1. monoclinic LuScSi$_2$O$_7$ (C2), Al$_\text{Si}$ center, 1/8 substitution: HSEsol calculated max. energy gap near E$_F$ 5.393 eV, calculated highest occupied to lowest unoccupied eigenvalue gap 1.036 eV, total spin magnetic moment of the cell 1 μB, largest local magnetic moment (spin contribution) 0.478 μB
2. triclinic GeSi$_{11}$ (P1), Ga$_\text{Si}$ center (site 4 of 6), 1/33 substitution: AM05 (remark: doubtful: the k-points may have missed a band edge, or a crossing of bands) calculated max. energy gap near E$_F$ 0.461 eV, calculated highest occupied to lowest unoccupied eigenvalue gap 0.000 eV
3. orthorhombic ordered W$_{0.5}$Mo$_{0.5}$Se$_2$ (Pmma), I$_\text{Se}$ center (next to 2 Mo and 1 W), 1/16 substitution: PBE+D3(BJ) calculated max. energy gap near E$_F$ 0.521 eV, calculated highest occupied to lowest unoccupied eigenvalue gap 0.000 eV; vs experimental value: W0.5Mo0.5Se2 (monolayer, P63/mmc): optical gap 1.57 eV (monolayer, 300 K, photoluminescence)
4. Cd2Zn3S3Te2 (R3m): optB86b-vdW calculated max. energy gap near E$_F$ 0.393 eV, calculated highest occupied to lowest unoccupied eigenvalue gap 0.393 eV
5. monoclinic MgZn$_5$O$_6$ (Cm): HSE06 hybrid DFT calculated max. energy gap near E$_F$ 2.891 eV, calculated highest occupied to lowest unoccupied eigenvalue gap 2.891 eV
6. beta-MgCl2 (P-3m1), neutral Cl vacancy, 27-atom cell: HSE06@PBE calculated max. energy gap near E$_F$ 3.822 eV, calculated highest occupied to lowest unoccupied eigenvalue gap 1.550 eV, total spin magnetic moment of the cell 1 μB, largest local magnetic moment (spin contribution) 0.034 μB; vs experimental value: undoped MgCl2 (R-3m): band gap 9.2 eV
7. AgI (I-4m2), under +3% of biaxial strain in the (001) plane: HSE06 hybrid DFT calculated max. energy gap near E$_F$ 2.465 eV, calculated highest occupied to lowest unoccupied eigenvalue gap 2.465 eV; vs experimental value: unstrained AgI (wurtzite, P63mc): band gap 2.8 eV (300 K)
8. MgZnSe2 (P63mc), neutral Se vacancy (next to 1 Mg and 3 Zn), 32-atom cell: HSE06 hybrid DFT calculated max. energy gap near E$_F$ 1.953 eV, calculated highest occupied to lowest unoccupied eigenvalue gap 1.953 eV
9. monoclinic ordered Hf$_{0.25}$Ti$_{0.75}$O$_2$ (P2/m), N$_\text{O}$ center (site 1 of 4), N doping level: 6.25%: GFN1-xTB (tight binding) calculated max. energy gap near E$_F$ 0.856 eV, calculated highest occupied to lowest unoccupied eigenvalue gap 0.000 eV
10. rhombohedral ordered Mg$_{0.5}$Zn$_{0.5}$O (R-3m), F$_\text{O}$ center, 1/14 substitution: rSCAN calculated max. energy gap near E$_F$ 2.692 eV, calculated highest occupied to lowest unoccupied eigenvalue gap 0.000 eV; vs experimental value: Mg0.5Zn0.5O (alloy): band gap 4.5 eV (film, metastable solid solution)
11. monoclinic InGa$_2$Al$_3$P$_6$ (Cm), Sn$_\text{Ga}$ center (site 2 of 2), 1/6 substitution: DFT (PBEsol) calculated max. energy gap near E$_F$ 1.188 eV, calculated highest occupied to lowest unoccupied eigenvalue gap 0.000 eV
12. 2H-MoS2 (P63/mmc), Nb substituting for Mo, under +1.5% of biaxial strain in the (0001) plane, 1 in 8: GFN1-xTB (tight binding) calculated max. energy gap near E$_F$ 1.195 eV, calculated highest occupied to lowest unoccupied eigenvalue gap 0.000 eV
13. trigonal ordered Ga$_{0.5}$Al$_{0.5}$N (P3m1), V$_\text{Ga}^{×}$ center, 36-site supercell: HSE06@PBE calculated max. energy gap near E$_F$ 2.138 eV, calculated highest occupied to lowest unoccupied eigenvalue gap 0.661 eV, total spin magnetic moment of the cell 3 μB, largest local magnetic moment (spin contribution) 0.229 μB
14. triclinic GaAlS$_3$ (P-1): DFT (PBE) calculated max. energy gap near E$_F$ 1.413 eV, calculated highest occupied to lowest unoccupied eigenvalue gap 1.413 eV
15. trigonal Na$_3$Cl$_2$I (P-3m1): HSE06 hybrid DFT calculated max. energy gap near E$_F$ 4.020 eV, calculated highest occupied to lowest unoccupied eigenvalue gap 4.020 eV
16. trigonal C$_2$Si (P3m1), V$_\text{C}^{×}$ center (site 1 of 4), -1.2% biaxial strain in the (0001) plane (cubic {111}), 24-atom supercell: DFT (PBEsol) calculated max. energy gap near E$_F$ 0.320 eV, calculated highest occupied to lowest unoccupied eigenvalue gap 0.161 eV
17. berndtite (SnS$_2$) (P-3m1), Se$_\text{S}$ center, 1/18 substitution: HSE06@PBE calculated max. energy gap near E$_F$ 2.083 eV, calculated highest occupied to lowest unoccupied eigenvalue gap 2.083 eV; vs experimental value: undoped SnS2 (hexagonal, P-3m1): band gap 2.3 eV
18. orthorhombic HgSO$_4$ (Pmn2$_1$): DFT (PBE) calculated max. energy gap near E$_F$ 2.483 eV, calculated highest occupied to lowest unoccupied eigenvalue gap 1.514 eV; vs experimental value: band gap 4.13 eV (298 K, UV-Vis-NIR transmittance)
19. Y3Sc2InN6 (Pm), neutral Y vacancy (site 3 of 3), 24-atom cell: DFT (PBE) (remark: doubtful: the moment doesn't fit the electron count, so bands are partly filled on this k-mesh) calculated max. energy gap near E$_F$ 1.135 eV, calculated highest occupied to lowest unoccupied eigenvalue gap 0.000 eV
20. HfZrO4 (P-4m2), neutral Zr vacancy, 24-atom cell: PBE0@PBE calculated max. energy gap near E$_F$ 3.445 eV, calculated highest occupied to lowest unoccupied eigenvalue gap 2.265 eV, total spin magnetic moment of the cell 4 μB, largest local magnetic moment (spin contribution) 0.416 μB
21. tetragonal ZnAlInSe$_4$ (I-4), Al$_\text{In}^{×}$ center, 35-site supercell: HSE06@PBE calculated max. energy gap near E$_F$ 2.607 eV, calculated highest occupied to lowest unoccupied eigenvalue gap 2.607 eV
22. Ge7Si5 (P3m1): HSE06 hybrid DFT calculated max. energy gap near E$_F$ 0.865 eV, calculated highest occupied to lowest unoccupied eigenvalue gap 0.865 eV
23. monoclinic ordered MoS$_{0.75}$Se$_{1.25}$ (Pm), As$_\text{Se}$ center (site 2 of 5), As doping level: 10%: LAK calculated max. energy gap near E$_F$ 0.544 eV, calculated highest occupied to lowest unoccupied eigenvalue gap 0.000 eV
24. orthorhombic ordered Zr$_{0.25}$Ti$_{0.75}$O$_2$ (C222): HSE06 hybrid DFT calculated max. energy gap near E$_F$ 3.741 eV, calculated highest occupied to lowest unoccupied eigenvalue gap 3.741 eV
25. hexagonal BAs (P-6m2): DFT-LDA calculated max. energy gap near E$_F$ 0.485 eV, calculated highest occupied to lowest unoccupied eigenvalue gap 0.485 eV; vs experimental value: BAs (zincblende, F-43m): band gap 1.82 eV
26. orthorhombic Ga$_2$Al$_{13}$SiAs$_{16}$ (Fmm2): r2SCAN+rVV10 calculated max. energy gap near E$_F$ 1.652 eV, calculated highest occupied to lowest unoccupied eigenvalue gap 0.000 eV
27. monoclinic ordered AlP$_{0.6}$As$_{0.4}$ (Cm): DFT (PBE) calculated max. energy gap near E$_F$ 1.369 eV, calculated highest occupied to lowest unoccupied eigenvalue gap 1.369 eV
28. orthorhombic Cs$_2$Se (Pnma), V$_\text{Cs}^{×}$ center (4-fold site), 24-site supercell: HSE06 hybrid DFT calculated max. energy gap near E$_F$ 2.529 eV, calculated highest occupied to lowest unoccupied eigenvalue gap 0.244 eV, total spin magnetic moment of the cell 1 μB, largest local magnetic moment (spin contribution) 0.116 μB
29. LiVF3 (R3c): DFT (PBEsol) calculated max. energy gap near E$_F$ 1.140 eV, calculated highest occupied to lowest unoccupied eigenvalue gap 1.140 eV
30. monoclinic Ga$_2$BP$_3$ (Pm), In$_\text{Ga}$ center (site 4 of 4), 1/8 substitution: DFT (PBE) calculated max. energy gap near E$_F$ 0.644 eV, calculated highest occupied to lowest unoccupied eigenvalue gap 0.644 eV
31. SrTiO3 (P63/mmc), neutral Sr vacancy (9-fold site), 30-atom cell: r2SCAN meta-GGA calculated max. energy gap near E$_F$ 2.244 eV, calculated highest occupied to lowest unoccupied eigenvalue gap 0.000 eV; vs experimental value: undoped SrTiO3 (Pm-3m): band gap 3.22 eV (ellipsometry)
32. rocksalt MgS (Fm-3m), V$_\text{Mg}^{×}$ center, 32-site supercell: PBE+D3 calculated max. energy gap near E$_F$ 2.662 eV, calculated highest occupied to lowest unoccupied eigenvalue gap 0.000 eV